First-principles data

Formula & Space group & System & experiment & Theory & Remark & Result \\
\hline
Y3MgBa3Se8 & No. 166 & Br_Se defect (6-fold site), on 1 of 16 sublattice sites & - & r²SCAN & - & N(E) within ~0.4 eV of E_F 0.245 states/eV per atom \\
HfCoAl2 & P4/mmm & - & - & HSE & - & N(E) within ~0.4 eV of E_F 0.387 states/eV per atom; spin polarization around the Fermi energy -23.50 %; largest atomic spin magnetic moment 1.314 μ_B \\
TaS2 & R-3m & Ni substituting for Ta, 1 in 8 & - & GGA-PBEsol & - & N(E) within ~0.4 eV of E_F 0.510 states/eV per atom; total spin magnetic moment of the cell 0.000 μ_B; largest atomic spin magnetic moment 0.000 μ_B \\
In3S4 & No. 65 & - & - & WC & - & N(E) within ~0.4 eV of E_F 0.140 states/eV per atom \\
Ni12Mn3Ta & No. 123 & Fe_Ni defect (site 3 of 5), x_Fe = 8.33% & - & r²SCAN & - & N(E) within ~0.4 eV of E_F 0.608 states/eV per atom; spin polarization around the Fermi energy -26.18 %; total spin magnetic moment of the cell 17.99 μ_B; largest atomic spin magnetic moment 3.678 μ_B \\
SnCu3Pt4 & No. 139 & neutral N_i defect, 32 atoms/cell & - & r²SCAN+D3(BJ)-ATM & - & N(E) within ~0.4 eV of E_F 0.373 states/eV per atom \\
Mo5Nb7 & No. 65 & vanadium substituting for Mo (next to 4 Mo and 4 Nb), on 1 of 10 sublattice sites & - & r²SCAN & - & N(E) within ~0.4 eV of E_F 0.898 states/eV per atom \\
In2ZnTi & No. 123 & Li_Zn defect, on 1 of 8 sublattice sites & - & GAM & - & N(E) within ~0.4 eV of E_F 0.444 states/eV per atom \\
AlCoTi & No. 194 & Zn_Al defect (site 1 of 2), on 1 of 12 sublattice sites & - & HSE & doubtful: the average over energy may be far from the value at the Fermi level itself, and can even change the other way & N(E) within ~0.4 eV of E_F 0.213 states/eV per atom \\
Mg6Ba2Ge3 & No. 157 & neutral N_i defect, 33 atoms/cell & - & r²SCAN & - & N(E) within ~0.4 eV of E_F 0.338 states/eV per atom \\
Ga5Co6Ge & No. 65 & - & - & HSE & - & N(E) within ~0.4 eV of E_F 0.309 states/eV per atom; spin polarization around the Fermi energy -12.93 %; largest atomic spin magnetic moment 0.995 μ_B \\
Sc2AsTe & No. 194 & - & - & r²SCAN & - & N(E) within ~0.4 eV of E_F 0.464 states/eV per atom \\
UAu2Sn & R-3m & - & - & r²SCAN & - & N(E) within ~0.4 eV of E_F 0.629 states/eV per atom; largest atomic spin magnetic moment 2.504 μ_B \\
SnZnNb4C2 & No. 187 & Li_Zn defect, on 1 of 4 sublattice sites & - & GGA-PBEsol & - & N(E) within ~0.4 eV of E_F 0.515 states/eV per atom \\
Ni2PdS4 & No. 141 & neutral Ni_Pd defect, 28 atoms/cell & - & HSE & - & N(E) within ~0.4 eV of E_F 0.377 states/eV per atom \\
kusachiite (CuBi2O4) & - & - & ordered moment 0.85 μB (for Cu, by neutron diffraction) & GGA-PBEsol & not the ground state; doubtful: the moment doesn't fit the electron count, so bands are partly filled on this k-mesh & N(E) within ~0.4 eV of E_F 0.167 states/eV per atom; spin polarization around the Fermi energy 46.69 %; largest atomic spin magnetic moment 0.530 μ_B \\